Computed values

| crystal | symmetry | case | theory | remark | result | experiment |
|---|---|---|---|---|---|---|
| ordered Sr0.5Ca0.5Sn2Se3 | C2/m | - | optB86b-vdW | - | hole effective mass (harmonic mean over directions) 0.149 m0; mixing energy relative to CaSn2Se3 and SrSn2Se3 in the Immm structure -0.686 meV atom⁻¹ | - |
| Sc2SbAsO6 | R3m | -0.8% biaxial strain in the (10-10) plane | LDA | - | elastic strain energy 0.761 meV atom⁻¹; average in-plane normal stress (+ tensile, − compressive) -1.083 GPa | - |
| Rb3CdH5 | I4/mcm | +2.4% (001) biaxial strain | SCAN+rVV10 | - | calculated band-gap energy 3.54 eV | - |
| ordered TaAs0.25P0.75 | Cm | - | PET-OMat-S (machine-learned potential) | - | cell volume per atom 16.3 Å^3/atom | - |
| Sn3Zn3Te5Se | Cm | - | LDA | doubtful: it includes the strain energy of another functional's geometry | formation energy -0.22 eV per atom | - |
| LaPt3Al2 | P6/mmm | shear strain of +4.5% between the [0001] and [11-20] directions | PET-OMAD-S (machine-learned potential) | - | wavenumber of the lowest-lying optical phonon at the Brillouin zone centre (negative if imaginary) -35.67 cm^-1 | - |
| YHfGe | P4/nmm | - | r²SCAN+SOC | - | cell volume per atom 22.8 Å^3/atom | - |
| MgAg2SiTe4 | I-42m | -2% biaxial strain in the (100) plane | PBEsol | - | wavenumber of the lowest-lying optical phonon at the Brillouin zone centre (negative if imaginary) 22.26 cm^-1 | - |
| Au2CdHfSe2Te2 | Fmm2 | in the Ag2CdHfSe2Te2 lattice | DD-PBE0 | - | calculated direct band gap 1.119 eV | - |
| Ga3SbS3 | Cm | - | HSE06 | - | calculated band-gap energy 0.81 eV | - |
| BeZn4S4Se | R3m | - | BLYP | doubtful: it includes the strain energy of another functional's geometry | formation energy -0.83 eV per atom | - |
| In6SbAs5 | Cm | - | AM05 | - | density of states within about 0.4 eV of the Fermi energy 0.073 states/eV per atom | - |
| B3 BeS | - | - | MACE-MPA-0+D3(BJ) (machine-learned potential) | - | formation energy -1.15 eV per atom | formation enthalpy -233 kJ/mol, or -1.21 eV/atom (298 K, thermochemical tables) |
| CaPdAlSi2 | I-4m2 | +3.6% biaxial strain in the (100) plane | PBEsol | - | density of states within about 0.2 eV of the Fermi energy 0.220 states/eV per atom; elastic strain energy 26.43 meV atom⁻¹; average in-plane normal stress (+ tensile, − compressive) 6.618 GPa | - |
| V2Ru3In | P4/mmm | - | WC | - | density of states within about 0.2 eV of the Fermi energy 0.998 states/eV per atom | - |
| Hg3ZnSe4 | R3m | - | PBEsol | - | formation energy -0.30 eV per atom | - |